First-principles data

MgCdHg2Se4 (I-42m), +1.6% axial strain along [100] at fixed cross-section by r²SCAN → strain energy per atom 1.406 meV/atom, tension-positive uniaxial stress 0.976 GPa
Cu3N (Pm-3m), +2.25% biaxial strain in the (001) plane, other dimensions held by PBEsol+D3(BJ) → lowest Γ-point phonon frequency excluding acoustic modes (imaginary reported as negative) 34.02 cm^-1
Au2InAlS2Se2 (P1) by WC → calculated energy band gap 1.5 eV
Cs2Te5 (C2/m) by GGA-PBEsol (remark: doubtful: the gap is so narrow that the bands may be inverted) → effective mass of electrons 0.11 m₀
BaSI (Immm) by GGA-PBEsol → harmonic average of the effective mass of holes over crystal directions 2.867 m₀, G_Hill 7.11 GPa, Young's modulus E in the Hill approximation 19.07 GPa, νH 0.341, polycrystalline P-wave velocity 2.602 km s⁻¹
BaCa2P2 (P-3m1), +3% strain applied along the [11-20] axis by r²SCAN (remark: without LO-TO splitting) → highest-frequency Γ mode without LO–TO splitting 244 cm^-1
Cs3AuBr2 (I4/mmm) by rev-vdW-DF2 → effective mass of electrons 0.49 m₀
CaAlSi (Cmcm) by GGA-PBEsol → lowest Γ-point phonon frequency excluding acoustic modes (imaginary reported as negative) 154.6 cm^-1, electron-phonon coupling parameter 0.463, electronic mean free path ℓ at room temperature 6.995 nm
Cu2PdZn3 (P4/mmm) by GGA-PBEsol (remark: doubtful: the cell is unstable against strain in DFT) → c11 136.4 GPa, c12 161.0 GPa, c13 136.7 GPa, c33 167.8 GPa, c44 95.32 GPa
La4Lu2O9 (P3m1) by HSE → calculated energy band gap 5.3 eV
S (Cmcm) by BEEF-vdW → atomic volume 29 Å³/atom [experiment: S (Fddd): volume = 26.15 Å³/atom (293 K, diffraction)]
B4PAsSb2 (Amm2), -0.75% biaxial strain in the (010) plane by GGA-PBEsol → calculated energy band gap 0.5 eV
chalcopyrite CuGaS2 (I-42d), -3% axial strain along [110] at fixed cross-section by DFT-LDA → strain energy per atom 8.402 meV/atom, tension-positive uniaxial stress -5.034 GPa
ScAgSe2 (C2/m) by GGA-PBEsol (remark: doubtful: it relaxed to a cell whose proportions differ from the given one's by over 8%) → calculated min. direct gap 0.955 eV
Rb2SrOsO6 (Fm-3m) by r²SCAN (remark: doubtful: two programs disagree under PBEsol) → calculated energy band gap 1.3 eV
In5GaP5As (Pmm2) by r²SCAN → density 4.794 g/cc, average nearest-neighbor distance ⟨dNN⟩ 2.525 Å, lattice parameter a 4.140 Å, lattice constant b 4.140 Å, cell parameter along the c axis 17.65 Å, average of the 4 shortest interatomic distances from the As site 2.609 Å
YNi2GeAs (I4mm) by DFT-LDA → formation energy -0.9 eV per atom
MgPbTi2O6 (Pmm2) by HSE → atomic volume 13 Å³/atom
LaInZnSn (Pmmm) by GGA-PBEsol → formation energy -0.5 eV per atom
W2Mo2Se5Te3 (P3m1) by HSE → calculated energy band gap 0.7 eV
TaB (Cmcm), +0.8% biaxial strain in the (001) plane by HSEsol → lowest Γ-point phonon frequency excluding acoustic modes (imaginary reported as negative) 165.6 cm^-1
Ga3Al3P4Sb2 (Pmm2) by PET-MAD-S 1.6 (machine-learned potential) → lowest Γ-point phonon frequency excluding acoustic modes (imaginary reported as negative) 53.62 cm^-1, isotropic average of the lattice thermal conductivity tensor at room temperature 19.49 W/m-K, κl,avg (300 K, no isotope scattering) 19.87 W/m-K
SnSiS2Te2 (P2_1) by HSE06+D3(BJ) → effective mass of electrons 0.97 m₀
Ir6SiGe (I-42m) by WC → DOS near EF (about ±0.2 eV) 0.582 states/eV per atom